Calculated properties

We ran r²SCAN+rVV10 on rhombohedral Tl2PbCaSe2Br2 [R3m, No. 160] and found that its volume is 31.7 Å³ per atom.
We ran PBEsol on orthorhombic BiIrTe [Pmn21, No. 31] and found that its volume is 24.1 Å³ per atom.
We ran PET-OMat-S (machine-learned potential) on AgCr4MnSe8 [F-43m] (-1.6% biaxial strain in the (001) plane) and found that its volume is 21.4 Å³ per atom.
When SbBr3 [P-31m] is calculated with rVV10, the volume is 33.8 Å³ per atom. Measurements on SbBr3 (P212121) find a volume of 34.39 Å³/atom (diffraction).
We ran PET-OMAD-S (machine-learned potential) on monoclinic GaRe2C [C2/m, No. 12] and found that its volume is 12.3 Å³ per atom.
When BaC2 [C2/c] is calculated with PBEsol, the volume is 22.5 Å³ per atom.
We ran OFR2 on RbTmO2 [R-3m] and found that its volume is 16.3 Å³ per atom. When it is measured, the volume is 16.57 Å³/atom (diffraction).
We ran HSE06 on rhombohedral NiNb7 [R-3m, No. 166] (uniaxially strained by +0.5% along [11-20]) and found that its volume is 17.0 Å³ per atom.
We ran Stillinger-Weber (force field) on Cd6S2SeTe3 [Cm] (+1% biaxial strain in the (001) plane) and found that its volume is 30.0 Å³ per atom.
We ran PBEsol on trigonal Ge3Si2C [P3m1, No. 156] ((10-10) in-plane biaxial strain of -1%) and found that its volume is 17.8 Å³ per atom.
When orthorhombic BiSc8SbTe6 [Fmm2, No. 42] (uniaxially strained by +1% along [010]) is calculated with PBEsol, the volume is 25.0 Å³ per atom.
When tetragonal Cd4ZnSe5 [I-4, No. 82] is calculated with PBEsol, the volume is 26.9 Å³ per atom.
We ran HSE06 on alpha-niobium(IV) oxide [I41/a, No. 88] (under 3 GPa pressure) and found that its volume is 11.5 Å³ per atom. In the lab, NbO2 (I41/a) at ambient pressure shows a volume of 11.68 Å³/atom (diffraction).
We ran HSE06 on tetragonal MnAgSi [P4/nmm, No. 129] (remark: doubtful) and found that its volume is 17.0 Å³ per atom.
When Ag7Al [I4/mmm] is calculated with PBEsol, the volume is 16.4 Å³ per atom.
We ran HSE06 on ZrTaNbSb [I4/mmm] and found that its volume is 19.7 Å³ per atom.
We ran PBEsol on tetragonal AuVTi2 [P4/mmm, No. 123] and found that its volume is 15.4 Å³ per atom.
When CrRhNi2 [F222] (-1.2% biaxial strain in the (001) plane) is calculated with MACE-MPA-0 (machine-learned potential), the volume is 11.9 Å³ per atom.
When Sc2O3 [C2/m] is calculated with r2SCAN, the volume is 12.1 Å³ per atom. Experiment gives Sc2O3 (Ia-3) a volume of 11.96 Å³/atom (diffraction).
We ran r²SCAN+D3(BJ) on C14H24Si2 [C2/m] and found that its volume is 9.5 Å³ per atom. As measured, C14H24Si2 (C2/m) has a volume of 10.27 Å³/atom (173 K, diffraction).
We ran PBEsol on orthorhombic InSn2AgTe4 [Imma, No. 74] (ordered Imma structure with 62% unlike-atom pairs) and found that its volume is 28.5 Å³ per atom.
We ran r2SCAN on tetragonal Fe4Ge [I4/m, No. 87] (FM configuration) (remark: doubtful) and found that its volume is 12.1 Å³ per atom.
When monoclinic BaSbTe2F [C2/m, No. 12] is calculated with PET-MAD-S 1.6+D3(BJ) (machine-learned potential), the volume is 30.7 Å³ per atom.
We ran PBEsol on monoclinic AuAg2K3As2 [P21/m, No. 11] and found that its volume is 26.8 Å³ per atom.
When WSeS [C2/m] (C2/m order with 65% unlike pairs) is calculated with GFN1-xTB (tight binding) (remark: doubtful: it relaxed to a cell whose proportions differ from the given one's by over 8%), the volume is 17.9 Å³ per atom.
We ran r2SCAN on KZnCl3 [Pm-3m] and found that its volume is 23.6 Å³ per atom.
We ran MACE-MPA-0 (machine-learned potential) on monoclinic vanadium(IV) oxide [P21/c, No. 14] and found that its volume is 9.7 Å³ per atom. In the lab, it shows a volume of 9.79 Å³/atom (diffraction).
We ran r²SCAN-L on Cs2NaSmCl6 [Fm-3m] (at 4 GPa) and found that its volume is 27.4 Å³ per atom.
When tetragonal Pt5MgP [P4/mmm, No. 123] is calculated with r2SCAN, the volume is 15.2 Å³ per atom.
When rhombohedral ZnCo4Zr2Y [R-3m, No. 166] is calculated with PBEsol, the volume is 14.9 Å³ per atom.
When tetragonal PdRhCaGe2 [I-4m2, No. 119] is calculated with PET-OMat-S (machine-learned potential), the volume is 18.7 Å³ per atom.
We ran r²SCAN+D3(BJ) on trigonal Sn2Pd2YCa [P-3m1, No. 164] and found that its volume is 22.1 Å³ per atom.